Calculated properties

Compound & Symmetry & Case & observed & Theory & Remark & Result \\
\hline
In$_5$NP$_2$As$_2$ & Cm & neutral In-site vacancy (site 2 of 5), 30-atom cell & - & hybrid DFT (HSE06) & doubtful: the moment doesn't fit the electron count, so bands are partly filled on this k-mesh & calculated widest DOS gap near the Fermi level E$_F$ 0.482 eV; calculated HOMO-LUMO gap 0.000 eV; net magnetic moment of the simulation cell (spin only) 2.49 Bohr magnetons; largest local magnetic moment (spin contribution) 0.713 Bohr magnetons \\
baddeleyite-type TiO2 & P21/c & Hf substituting for Ti, 1 in 8 & undoped TiO2 (tetragonal): band gap 3.05 eV & PBE0 & - & calculated widest DOS gap near the Fermi level E$_F$ 4.623 eV; calculated HOMO-LUMO gap 4.623 eV \\
8H-zinc sulphide & - & Te substitutional on S (site 1 of 4), 1 in 24 & undoped ZnS (8H, P63mc): band gap 3.83 eV & PBE0@PBE & - & calculated widest DOS gap near the Fermi level E$_F$ 3.435 eV; calculated HOMO-LUMO gap 3.435 eV \\
Cd2SSe & P3m1 & - & - & BLYP & - & calculated widest DOS gap near the Fermi level E$_F$ 0.844 eV; calculated HOMO-LUMO gap 0.844 eV \\
rock-salt rubidium fluoride & - & - & optical gap 9.5 eV (lowest absorption peak) & r2SCAN+rVV10 & - & calculated widest DOS gap near the Fermi level E$_F$ 6.038 eV; calculated HOMO-LUMO gap 6.038 eV \\
Y$_3$Sc$_4$InN$_8$ & Pm & neutral Y-site vacancy (site 3 of 3), 32-atom cell & - & DFT-PBE & doubtful: the moment doesn't fit the electron count, so bands are partly filled on this k-mesh & calculated widest DOS gap near the Fermi level E$_F$ 0.921 eV; calculated HOMO-LUMO gap 0.000 eV \\
PZT 50/50 (Pb$_2$ZrTiO$_6$) & P4mm & - & - & hybrid DFT (HSE06) & - & calculated widest DOS gap near the Fermi level E$_F$ 3.756 eV; calculated HOMO-LUMO gap 3.756 eV \\
potassium metaantimonate (KSbO$_3$) & R$\bar{3}$ & Ca substitutional on K, 1 in 8 & - & DFT-PBE & - & calculated widest DOS gap near the Fermi level E$_F$ 2.701 eV; calculated HOMO-LUMO gap 0.000 eV \\
SnSi$_5$C$_6$ & P3m1 & - & - & r2SCAN+rVV10 & - & calculated widest DOS gap near the Fermi level E$_F$ 1.198 eV; calculated HOMO-LUMO gap 1.198 eV \\
potassium magnesium hydride (KMgH$_3$) & Pm$\bar{3}$m & Rb substitutional on K, 1 in 8 & - & DFT-PBEsol & - & calculated widest DOS gap near the Fermi level E$_F$ 2.350 eV; calculated HOMO-LUMO gap 2.350 eV \\
Sn4Se5S3 & Cm & - & - & PBEsol+D3(BJ) & - & calculated widest DOS gap near the Fermi level E$_F$ 0.387 eV; calculated HOMO-LUMO gap 0.387 eV \\
caesium oxide (Cs$_2$O) & Pnnm & H substitutional on O, 1 in 8 & Cs2O (R-3m): band gap 2.0 eV (n-type) & DFT (LDA) & - & calculated widest DOS gap near the Fermi level E$_F$ 0.246 eV; calculated HOMO-LUMO gap 0.000 eV \\
ilmenite-type zinc metatitanate & - & neutral interstitial Li, 40-atom cell & undoped ZnTiO3 (R-3): band gap 3.1 eV & DFT-PBEsol & - & calculated widest DOS gap near the Fermi level E$_F$ 2.982 eV; calculated HOMO-LUMO gap 0.000 eV \\
HfSSe & - & neutral Hf vacancy in a sheet, under +2.4% of biaxial strain in its plane, 36-atom cell & - & DFT-PBE & doubtful: the moment doesn't fit the electron count, so bands are partly filled on this k-mesh & calculated widest DOS gap near the Fermi level E$_F$ 1.094 eV; calculated HOMO-LUMO gap 0.000 eV \\
Al$_3$AsSb$_2$ & Cm & neutral Al-on-As antisite defect, 30-atom cell & - & DFT-PBE & - & calculated widest DOS gap near the Fermi level E$_F$ 0.727 eV; calculated HOMO-LUMO gap 0.000 eV \\
Pb$_4$SSe$_3$ & P4/mmm & neutral Se-on-S antisite defect, 32-atom cell & - & HSE06@PBE & - & calculated widest DOS gap near the Fermi level E$_F$ 0.632 eV; calculated HOMO-LUMO gap 0.632 eV \\
CdZn$_2$O$_3$ & P3m1 & neutral O-site vacancy (next to 1 Cd and 3 Zn), 24-atom cell & - & SCAN & - & calculated widest DOS gap near the Fermi level E$_F$ 1.272 eV; calculated HOMO-LUMO gap 1.272 eV \\
Mg$_2$SiGeO$_6$ & Cm & neutral O-site vacancy (next to 1 Ge and 2 Mg), 30-atom cell & - & HSE06@PBE & - & calculated widest DOS gap near the Fermi level E$_F$ 4.612 eV; calculated HOMO-LUMO gap 4.612 eV \\
Ga$_6$P$_5$As & Pmm2 & neutral As-on-P antisite defect (site 3 of 3), 24-atom cell & - & PBEsol+D3 & - & calculated widest DOS gap near the Fermi level E$_F$ 1.337 eV; calculated HOMO-LUMO gap 1.337 eV \\
Sr$_2$CaO$_3$ & P$\bar{3}$m1 & under -2.4% of biaxial strain in the (0001) plane ({111} on the underlying cubic axes) & - & PBE0 & - & calculated widest DOS gap near the Fermi level E$_F$ 5.551 eV; calculated HOMO-LUMO gap 5.551 eV \\
Li$_4$SSe & R$\bar{3}$m & Bi substitutional on S, 1 in 4 & - & DFT-PBEsol & doubtful & calculated widest DOS gap near the Fermi level E$_F$ 0.934 eV \\
Sb$_3$AsSe$_3$ & R3m & S substitutional on As, 1 in 4 & - & DFT (LDA) & doubtful & calculated widest DOS gap near the Fermi level E$_F$ 0.307 eV \\
barium iodide (BaI$_2$) & P31m & neutral Ba-site vacancy (site 2 of 2), 27-atom cell & - & DFT-PBEsol & doubtful: the moment doesn't fit the electron count, so bands are partly filled on this k-mesh & calculated widest DOS gap near the Fermi level E$_F$ 3.367 eV; calculated HOMO-LUMO gap 0.000 eV \\
InGa3Al2N6 & Cm & - & - & PBEsol+D3 & - & calculated widest DOS gap near the Fermi level E$_F$ 1.893 eV; calculated HOMO-LUMO gap 1.893 eV \\
In$_2$GaAl$_2$N$_5$ & R3m & Ge substitutional on In (site 2 of 2), 1 in 6 & - & DFT-PBEsol & - & calculated widest DOS gap near the Fermi level E$_F$ 0.364 eV; calculated HOMO-LUMO gap 0.000 eV \\
Ba$_2$ZrSnO$_6$ & P4/mmm & N substitutional on O (next to 2 Sn), 8.33% N & undoped BaZr0.5Sn0.5O3 (alloy, Pm-3m): band gap 4.2 eV (UV-vis diffuse reflectance at room temperature) & hybrid DFT (HSE06) & doubtful: the cells may be in different spin or electronic states, so their differences needn't come from the stated change & calculated widest DOS gap near the Fermi level E$_F$ 2.114 eV; calculated HOMO-LUMO gap 1.757 eV \\
WMoS$_2$Se$_2$ & P$\bar{6}$m2 & - & WMoS2Se2 (alloy, P63/mmc): optical gap 1.74 eV (nanostructure, UV-Vis absorbance) & DFT (LDA) & - & calculated widest DOS gap near the Fermi level E$_F$ 0.602 eV; calculated HOMO-LUMO gap 0.602 eV \\
InGaS$_2$ & P$\bar{6}$m2 & neutral S-site vacancy (next to 3 In), 32-atom cell & - & HSE06@PBE & - & calculated widest DOS gap near the Fermi level E$_F$ 1.131 eV; calculated HOMO-LUMO gap 1.131 eV \\
Bi$_2$Sb$_2$S$_3$Se$_3$ & Cm & - & - & PBE+D3(BJ) & - & calculated widest DOS gap near the Fermi level E$_F$ 0.316 eV; calculated HOMO-LUMO gap 0.316 eV \\
CdHgSTe & P3m1 & under +0.8% of biaxial strain in the (0001) plane (on the ordered crystal's own axes) & - & HSEsol & - & calculated widest DOS gap near the Fermi level E$_F$ 0.207 eV; calculated HOMO-LUMO gap 0.207 eV \\
CaSeO4 & I41/a & H substituting for O, 1 in 16 & - & HSE06@PBE & - & calculated widest DOS gap near the Fermi level E$_F$ 2.171 eV; calculated HOMO-LUMO gap 2.171 eV; net magnetic moment of the simulation cell (spin only) 1 Bohr magnetons; largest local magnetic moment (spin contribution) 0.152 Bohr magnetons \\
monoclinic hafnia & P2$_1$/c & neutral interstitial H, 24-atom cell & undoped HfO2 (monoclinic, P21/c): band gap 5.7 eV & DFT-PBEsol & - & calculated widest DOS gap near the Fermi level E$_F$ 3.934 eV; calculated HOMO-LUMO gap 0.000 eV \\